compound	symmetry	method	mean atomic volume [Å³/atom]	experimental value
Sc4InAl3N8	P2/m	PET-OMAD-S (machine-learned potential)	10.4	-
BeCdSSe	R3m	PET-OMat-S+D3(BJ) (machine-learned potential)	20.7	-
PdTa2S4Se2	Cm	PBE+D3(BJ)	19.6	-
VW2SiGe5	Cm	r²SCAN	14.6	-
SnGe2CSi8	Cm	PET-OMat-S (machine-learned potential)	20.0	-
TaNbP2	Pc	PBEsol	15.5	-
Bi4SeTe5	P2/m	PET-OMat-S+D3(BJ) (machine-learned potential)	32.8	-
antifluorite Na2O	-	PBEsol	14.1	volume 14.25 Å³/atom (diffraction)
HfTiZr2O8	P1	PET-MAD-S 1.6 (machine-learned potential)	11.4	-
Sr2FeNiO6	P4/mmm	PBE	11.3	-
SnGeO4	I41md	PBE+D3(BJ)	11.2	-
TiO2	P42/nmc	PBEsol	9.7	TiO2 (P42/mnm): volume 10.41 Å³/atom (diffraction)
Zn2HfGeO6	R3	PBEsol	10.5	-
Na2SrCdSb2	Pmc21	SevenNet-l3i5 (machine-learned potential)	30.1	-
NiZn	C2/m	PBE	12.1	NiZn (Pm-3m): volume 12.30 Å³/atom (diffraction)
KNaSb2O6	R3	MACE-MPA-0 (machine-learned potential)	15.0	-
Si2GeN4	Fd-3m	PET-OMat-S+D3(BJ) (machine-learned potential)	8.8	-
Mg8S6TeSe	Pm	PBEsol	24.1	-
PtSn4	Ccce	r²SCAN	23.9	volume 23.39 Å³/atom (diffraction)
BaPbSr2Ti4O12	P4/mmm	r²SCAN	12.2	-
Sb2Se3	Pnma	SevenNet-l3i5+D3(BJ) (machine-learned potential)	26.4	volume 27.09 Å³/atom (diffraction)
HfGeO4	I41/a	PBE	10.7	volume 10.34 Å³/atom (diffraction)
Ca2F3Cl	R3m	PBEsol	16.5	-
NiAl2	Immm	PBEsol	13.1	-